Calculated properties

Within DFT (PBEsol), vanadium [Im-3m, cubic] (+0.75% uniaxial strain along [111]) is found to have a volume of 13.0 Å³ per atom. When unstrained V (Im-3m) is measured, the volume is 13.78 Å³/atom (diffraction).
InZn2Zr3 [P4/mmm, tetragonal] was studied in DFT (PBEsol), where its volume equals 18.9 Å³ per atom.
CSbTi2 [P63/mmc, hexagonal] was studied in DFT-LDA, where its volume equals 14.3 Å³ per atom.
BaLi2S2 [I4/mmm, tetragonal] was studied in HSE06 hybrid DFT, where its volume equals 20.1 Å³ per atom.
Within MEAM (force field), VPt3 [Pm-3m] (-1% uniaxial strain along [111]) is found to have a volume of 14.4 Å³ per atom. Experimentally, unstrained VPt3 (Pm-3m) has a volume of 14.49 Å³/atom (diffraction).
BiCl6InK2 [R3, rhombohedral] was studied in DFT (PBEsol), where its volume equals 33.1 Å³ per atom.
Cd2HfSnO6 [R3] (+3% biaxial strain in the (0001) plane) was studied in TM, where its volume equals 12.9 Å³ per atom.
Within DFT (PBEsol), Cu2LaZn2 [I4/mmm, tetragonal] (+3% biaxial strain in the (110) plane) is found to have a volume of 17.8 Å³ per atom.
Within r2SCAN meta-GGA, Al3PAs2 [P3m1] is found to have a volume of 22.0 Å³ per atom.
Within DFT-LDA, Br4ClISc2 [Cm, monoclinic] is found to have a volume of 28.9 Å³ per atom.
Within PET-OMat-S (machine-learned potential), GeSiTi [P4/mmm, tetragonal] is found to have a volume of 15.4 Å³ per atom.
AgAuCl4 [C2/c] (-1% biaxial strain in the (001) plane) was studied in r²SCAN+D3(BJ), where its volume equals 24.1 Å³ per atom. As measured, unstrained AgAuCl4 (C2/c) has a volume of 24.88 Å³/atom (diffraction).
HgSSeZn [Cc, monoclinic] (-1.2% uniaxial strain along [010]) was studied in r2SCAN meta-GGA, where its volume equals 24.0 Å³ per atom.
SnGeSi4 [I-4m2] (-1.5% biaxial strain in the (001) plane) was studied in r2SCAN meta-GGA, where its volume equals 22.2 Å³ per atom.
Hg2Mg2SSe3 [P3m1, trigonal] was studied in r2SCAN meta-GGA, where its volume equals 27.0 Å³ per atom.
Cs2Li2Cd2Se3S [C2] was studied in DFT (PBEsol), where its volume equals 26.8 Å³ per atom.
CaO6SnY2 [R3, rhombohedral] was studied in r²SCAN+rVV10, where its volume equals 13.8 Å³ per atom.
NaZn2GaO4 [I-42m] was studied in PBEsol+U, where its volume equals 11.7 Å³ per atom.
yttrium dialuminide [P63/mmc, hexagonal] was studied in HSEsol+SOC, where its volume equals 19.9 Å³ per atom.
Y2C3N6 [C2/m] was studied in rVV10, where its volume equals 12.9 Å³ per atom.
Within vdW-DF-C09, ZrAgAu4 [F-43m] is found to have a volume of 18.5 Å³ per atom.
Within DFT (PBEsol), AsGaInP [R3m, rhombohedral] (-3% biaxial strain in the (0001) plane) is found to have a volume of 23.0 Å³ per atom.
Within MACE-MPA-0 (machine-learned potential), AgAuCaMgZn [C2221, orthorhombic] is found to have a volume of 21.7 Å³ per atom.
Ga2SSe2 [Imm2] was studied in DFT-LDA, where its volume equals 22.7 Å³ per atom.
Within HSE06 hybrid DFT, Al2VW3 [P4/mmm, tetragonal] is found to have a volume of 14.8 Å³ per atom.
magnesium nitride [R-3c, rhombohedral] (-0.5% uniaxial strain along [0001]) was studied in r2SCAN meta-GGA, where its volume equals 11.9 Å³ per atom.
Within HSE06 hybrid DFT, GdOSi [C2/m, monoclinic] (-2% uniaxial strain along [11-20]) is found to have a volume of 17.6 Å³ per atom.
MoTa2W4 [R-3m, rhombohedral] (-0.8% uniaxial strain along [0001]) was studied in BEEF-vdW, where its volume equals 16.6 Å³ per atom.
Within DFT-LDA, 3R-CuO2Y (-1% uniaxial strain along [11-20]) is found to have a volume of 14.6 Å³ per atom.
Within HSE06 hybrid DFT, AuBa4Zn [P4/mmm, tetragonal] is found to have a volume of 45.1 Å³ per atom.
Cr2W [Fd-3m, cubic] was studied in SCAN+rVV10, where its volume equals 12.6 Å³ per atom.
Within PET-OMat-S (machine-learned potential), HgTl2PbBr4 [C2/m] is found to have a volume of 37.2 Å³ per atom.